First-principles data

When CaTe (Fm-3m) is measured, the optical gap is 4.1 eV. We ran HSEsol on rock-salt CaTe (Fm-3m) and found that its calculated max. energy gap near E_F is 2.324 eV and its calculated energy of the lowest unoccupied state relative to the highest occupied state is 2.324 eV.

We ran vdW-DF-C09 on a (0001)-oriented GaBa3N3 surface (No. 176) (film thickness 14.2 Å) and found that its CBM depth below vacuum is 1.77 eV.

When a 2D form of WNbS4 (No. 59) (2 monolayers) is calculated with PBE+D3(BJ), the cleavage energy is 0.59 J/m^2.

We ran LDA on the (11-20) surface of InGa2ScN4 (P3m1) (5.0 Å film) and found that its calculated smallest direct gap is 1.041 eV.

When the point defect As_Se in NbKSe2 (No. 194) (-2% biaxial strain in the (0001) plane, 1/16 doping) is calculated with PET-OMAD-S (machine-learned potential), the substitution energy is 1.17 eV.

We ran PET-OMat-S (machine-learned potential) on Tl2GeCl3I3 (No. 160) and found that its V/N is 37.2 A^3/atom.

When Tl2ZnGeSe4 (I-42m) is calculated with PBEsol, the cell length a is 7.917 Å, the cell length c is 6.392 Å, the density is 7.152 g/cm³, the mean nearest-neighbour distance is 2.603 Å and the shortest interatomic distance d_min is 2.389 Å.

When WMoS2Se2 (Pm) is calculated with PET-MAD-S 1.6+D3(BJ) (machine-learned potential), the bulk elastic modulus is 52 GPa.

When Mo4S5TeSe2 (No. 6) is calculated with LDA, the V/N is 18.5 A^3/atom.

Experimentally, SiO2 (phase not stated) has a mean surface energy of 0.287 J/m². When the (110) face of stishovite (SiO2) (film thickness 5.9 Å) is calculated with PBE (remark: doubtful: it includes the strain energy of another functional's geometry), the surface energy σ is 0.98 J/m^2.

We ran LDA on a 2D form of Sn2HfSSe5 (No. 8) (2 monolayers) (remark: doubtful) and found that its ionisation energy is 6.09 eV.

When a (100)-oriented In5P2Sb3 surface (No. 44) (film thickness 6.6 Å) is calculated with r2SCAN, the surface energy σ is 0.54 J/m^2.

We ran PBE on the (010) surface of TaTiO4 (Cmmm) (6.8 Å film) (remark: doubtful) and found that its density of states within about 0.2 eV of the Fermi energy is 0.328 states/eV per atom and its spin polarization near the Fermi level is 70.36 %.

When the point defect I_Se (next to 3 Mo) in MoSnSe4 (No. 187) (site fraction 1/16) is calculated with PBE+D3(BJ), the density of states within about 0.4 eV of the Fermi energy is 0.377 states/eV per atom.

We ran PBE on a (010)-oriented SnCuNiCo surface (No. 11) (film thickness 4.3 Å) and found that its total magnetic moment per atom is 0.45 μB per atom.

We ran r2SCAN on the neutral point defect V_Te in MoTaS2Te2 (No. 187) (relative to the pure elements, supercell of 24 atoms) (remark: doubtful: it includes the strain energy of another functional's geometry) and found that its formation energy E_f is 0.25 eV.

As measured, GeO2 (P42/mnm) has a volume of 9.23 Å³/atom (diffraction). When alpha-PbO2-type GeO2 (Pbcn) is calculated with PBEsol, the V/N is 9.2 A^3/atom.

When the neutral point defect V_O (site 4 of 4) in Mg4GeSiO8 (No. 156) (supercell of 28 atoms) is calculated with mBJ, the calculated max. energy gap near E_F is 4.673 eV and the calculated energy of the lowest unoccupied state relative to the highest occupied state is 4.673 eV.

When a sheet of Sb2Se2Te (R3m) (1 layer) is calculated with LDA, the calculated energy gap is 0.68 eV.

When a (001)-oriented NiCoFe2 surface (No. 63) (film thickness 4.1 Å) is calculated with PBEsol, the total magnetic moment per atom is 2.05 μB per atom.

When GaIn2AsSb2 (No. 44) is calculated with MACE-MPA-0 (machine-learned potential), the Debye temperature from elastic wave velocities is 201.1 K.

When a 2D form of Bi2SbAsSe3Te3 is calculated with PBEsol (remark: doubtful: the cell and its end members may not have kept one structure), the alloy formation energy referenced to the corresponding Bi2Sb2Se3Te3 and Bi2As2Se3Te3 sheets is 0.857 meV atom⁻¹.

When BiNi4As3P4 (No. 1) is calculated with PBEsol, the density of states within about 0.4 eV of the Fermi energy is 0.313 states/eV per atom and the mixing energy relative to NiAsP and NiBiP in the Pca21 structure is 37.33 meV atom⁻¹.

When InSbSeTe2 (R3m) is calculated with PBE+D3(BJ), the V/N is 28.7 A^3/atom.

When the (110) surface of B2 RuTi (Pm-3m) (10.8 Å film) is calculated with PBE, the electron work function is 4.49 eV.

When a (110)-oriented SnSiO4 surface (No. 20) (film thickness 10.2 Å) is calculated with PBEsol, the ionisation energy is 8.38 eV.

We ran PBE on Ga2Mn6CN (No. 123) and found that its density of states within about 0.4 eV of the Fermi energy is 0.829 states/eV per atom, its spin polarization near the Fermi level is -25.46 % and its largest on-site spin moment is 1.332 μ_B.

When a (101)-oriented Mn2LaSi2 surface (No. 139) (film thickness 11.1 Å) is calculated with PBEsol, the electron work function is 4.63 eV.

When a (11-20)-oriented GaInNSb surface (No. 160) (film thickness 3.9 Å) is calculated with r2SCAN, the CBM depth below vacuum is 3.53 eV.

When the (11-20) surface of PdAuSn2 (P-3m1) (8.3 Å film) is calculated with PBEsol, the mean nearest-neighbour distance is 2.700 Å, the slab thickness between the outermost nuclei is 6.206 Å and the shortest interatomic distance d_min is 2.638 Å.

We ran PET-OMat-S (machine-learned potential) on a (11-20)-oriented Hf2CN surface (No. 166) (film thickness 9.7 Å) and found that its surface energy σ is 2.94 J/m^2.

We ran MACE-MPA-0 (machine-learned potential) on Ge2AlSi13 (No. 1) (middle pair) and found that its pair interaction energy E_int (negative values indicate attraction) is 0.025 eV.